We ran PBEsol+DMFT on AlGaNiAg in #99 and found that its largest paramagnetic-state d-shell local moment at long times is 0.033 Bohr magnetons, its max. instantaneous d moment is 0.937 Bohr magnetons and its mass enhancement m*/m is 1.075.

We ran HSE06 on CaVO3 in R3c (on the lattice of CaNbO3) and found that its total magnetic moment per atom is 0.20 μ_B/atom.

When rhombohedral perovskite AlLaO$_3$ (+0.75% shear strain between [1-100] and [11-20]) is calculated with PBEsol+D3(BJ), the strain energy is 0.099 meV atom⁻¹ and the shear stress component is 0.580 GPa.

We ran PET-MAD-S 1.6 (machine-learned potential) on Pb2SiC in P3m1 (remark: without LO-TO splitting) and found that its maximum zone-center phonon frequency (no LO-TO splitting) is 794 cm⁻¹.

We ran r2SCAN on Ni$_3$CoS$_4$ in #215 and found that its ΔE$_f$ is -0.44 eV atom⁻¹.

When BaPtAu4 in Cmmm is calculated with LDA, the near-Fermi-level density of states (DOS, window half-width ≈ 0.2 eV) is 0.273 states/eV per atom.

When Zr2MoRu in Fm-3m is calculated with PBEsol (remark: without LO-TO splitting), the maximum zone-center phonon frequency (no LO-TO splitting) is 209 cm⁻¹.

As measured, TaB2 (phase not stated) has a band gap of 0 eV (metallic, no gap). We ran HISS on TaB2 in P63/mmc and found that its calculated energy band gap is 0.00 eV.

When Sc$_3$C in #193 is calculated with HSE12, the near-Fermi-level density of states (DOS, window half-width ≈ 0.2 eV) is 0.949 states/eV per atom.

In the lab, InTe (Fm-3m) shows a volume of 29.22 Å³/atom (diffraction). When InTe in #8 is calculated with HSE06+D3, the V/N is 36.4 A^3/atom.

We ran r2SCAN on loellingite FeAs$_2$ (remark: without LO-TO splitting) and found that its maximum zone-center phonon frequency (no LO-TO splitting) is 339 cm⁻¹.

We ran revTPSS on Al$_3$Rh$_2$Mn in #123 and found that its near-Fermi-level density of states (DOS, window half-width ≈ 0.2 eV) is 0.314 states/eV per atom, its spin polarization near the Fermi level is 4.69 % and its maximum local spin moment is 2.455 Bohr magnetons.

When InBNP in R3m is calculated with HSE06, the calculated energy band gap is 0.93 eV.

When ZnPd$_5$ in #12 is calculated with rev-vdW-DF2, the near-Fermi-level density of states (DOS, window half-width ≈ 0.4 eV) is 1.146 states/eV per atom.

We ran HSE06 on Au$_3$Ag$_3$Pt$_2$ in #69 and found that its V/N is 16.8 A^3/atom.

When Al$_2$InScN$_4$ in #12 is calculated with LAK (remark: doubtful: it includes the strain energy of another functional's geometry), the ΔE$_f$ is -1.06 eV atom⁻¹.